K₂PtC₂ (P3̄m1) by HSE06@PBE → theoretical bandgap energy 1.70 eV
Co2PdPtNi4 (P2/m), 1 + 1 superlattice by GGA-PBE → theoretical bandgap energy 0.00 eV
Mg3O2S (P-3m1) by HSE03 → theoretical bandgap energy 1.37 eV
Zr₂TaTiSi₄ (Pm), 2 + 2 superlattice by GGA-PBE → theoretical bandgap energy 0.00 eV
LaYRh₂As₂ (Pmm2), 2 + 2 superlattice by vdW-DF2 → theoretical bandgap energy 0.00 eV
CdI2, sheet, two layers, parallel, I over I by HSE06@PBE → theoretical bandgap energy 3.20 eV
SrGa2 (I41/amd) by GGA-PBE → theoretical bandgap energy 0.00 eV
Ce2TeI2, sheet, two layers, parallel, I over Te by PBE+D3(BJ) → theoretical bandgap energy 0.00 eV
Ni₂SeTe (P6̄m2) by RPBE → theoretical bandgap energy 0.00 eV
TiTaNbC₃ (P3m1) by WC → theoretical bandgap energy 0.00 eV
ScBN2 (P3m1) by GGA-PBE → theoretical bandgap energy 1.98 eV
NaLiSe₂ (P3m1) by r²SCAN → theoretical bandgap energy 0.71 eV
rock-salt magnesium selenide by GW (G0W0 from PBE) → theoretical bandgap energy 2.84 eV [experimental value: MgSe (zincblende, F-43m): band gap = 4.0 eV]
BiSbSe₂Te, two-dimensional (2D) nanosheet, two layers, parallel, Se over Te by HSE → theoretical bandgap energy 1.09 eV
SnO2, sheet, two layers, parallel, O over O by PBE+D3(BJ) → theoretical bandgap energy 2.38 eV
MgSn2Br6 (P-31m) by HSE06@PBE → theoretical bandgap energy 2.35 eV
AgAuY₂O₄ (P6̄m2) by HSE03 → theoretical bandgap energy 3.40 eV
PbHfN₂ (Ima2) by PBEsol0 → theoretical bandgap energy 3.56 eV
MoRu2Co (P-6m2) by GGA-PBE → theoretical bandgap energy 0.00 eV
DyPtBi (F-43m) by GGA-PBE → theoretical bandgap energy 0.00 eV
Hf3Zr3AlSn (R3), 1 + 1 superlattice by rev-vdW-DF2 → theoretical bandgap energy 0.00 eV
cadmium bromide, two-dimensional (2D) nanosheet, two layers, turned 180°, Br over a deeper Br by GGA-PBEsol → theoretical bandgap energy 3.00 eV
WMoS₄ (P6̄m2) by GGA-PBE → theoretical bandgap energy 0.81 eV [experimental value: WMoS4 (alloy, P63/mmc): band gap = 1.4 eV (photoluminescence at ambient conditions)]
Al₂AsP (Pmmm), 3 + 3 superlattice by SCAN → theoretical bandgap energy 0.00 eV
ZrScRu₆C₂ (P4/mmm), 2 + 2 superlattice by GGA-PBE → theoretical bandgap energy 0.00 eV
CsRbSnCl6 (R-3m), 2 + 2 superlattice by HSE03 → theoretical bandgap energy 3.63 eV
PtSSe, two-dimensional (2D) nanosheet, two layers, turned 180°, Se over Se by HSE → theoretical bandgap energy 1.30 eV
STO (P4mm) by HSE → theoretical bandgap energy 3.29 eV [experimental value: SrTiO3 (perovskite, Pm-3m): band gap = 3.25 eV (ellipsometry)]
AlGaCO (P3m1), 3 + 3 superlattice by r²SCAN → theoretical bandgap energy 0.00 eV
Li2BiSbS4 (P4/mmm), 1 + 1 superlattice by GGA-PBE → theoretical bandgap energy 0.00 eV
InGaS₂, two-dimensional (2D) nanosheet, two layers, parallel, S over In by HSE → theoretical bandgap energy 2.38 eV
wurtzite cadmium sulphide by HSE → theoretical bandgap energy 1.88 eV [experimental value: band gap = 2.42 eV (bulk)]